Calculated properties

Formula, Symmetry, Case, Theory, Remark, Theoretical widest gap near the Fermi level [eV], Theoretical gap between filled and empty levels [eV], measured
vacancy-ordered double perovskite cesium hexachlorostannate, No. 225, "neutral H interstitial defect, 36-atom cell", AM05, "doubtful: the moment doesn't fit the electron count, so bands are partly filled on this k-mesh", 1.838, 0.000, "undoped Cs2SnCl6 (Fm-3m): optical gap 4.89 eV (powder, diffuse reflectance)"